Task: estimate the HSE06 result for AuCu5Sn2 in #38.
Answer: calculated E_gap 0.0 eV

Task: estimate the LDA result for BaRh3Al2 in #191 (using the BaRh3Sn2 cell parameters).
Answer: calculated E_gap 0.0 eV

Q: What does HSE06+D3 give for InClBr2 in #8?
A: The calculated E_gap is 4.0 eV.

Task: estimate the r2SCAN+SOC result for Y3GeTe2 in #12.
Answer: calculated E_gap 0.0 eV

Task: estimate the HISS result for Rb2AuCuSe2 in #12 (-2% strain applied along the [001] axis).
Answer: calculated E_gap 2.5 eV

Task: estimate the HISS result for CuRh2Zn in #119.
Answer: calculated E_gap 0.0 eV

Q: What does PBEsol give for TiRhCu2Al8 in #89?
A: The calculated E_gap is 0.0 eV.

Task: estimate the DD-RSH-CAM+SOC result for LaYO3 in #12.
Answer: calculated E_gap 6.7 eV

Q: What does PBEsol+DMFT give for Mg2Hf2Pd in #139?
A: The calculated E_gap is 0.0 eV.

Task: estimate the HSEsol result for CsO3Cl in R3m (on the lattice of CsO3Br).
Answer: calculated E_gap 7.3 eV

Q: What does r2SCANh give for In2Al3As3P2 in Imm2 (at 8 GPa)?
A: The calculated E_gap is 1.9 eV.

Task: estimate the HSE06 result for Na2LaBiTeS3 in #6 (+1% strain along the [001] axis, no transverse cell relaxation).
Answer: calculated E_gap 2.5 eV

Q: What does M06-SX give for GaAl2N3 in #186 (under 8 GPa pressure)?
A: The calculated E_gap is 5.3 eV.
Experiment gives GaAl2N3 (alloy, P63mc) a band gap of 4.87 eV (film, optical transmittance and reflectance).

Q: What does r2SCAN+rVV10 give for Lu2WO6 in #121?
A: The calculated E_gap is 4.2 eV.

Task: estimate the HSE06 result for K2TlAsI6 in #146.
Answer: calculated E_gap 1.9 eV

Task: estimate the HSE06 result for La4RuIrAg2 in Pm.
Answer: calculated E_gap 0.0 eV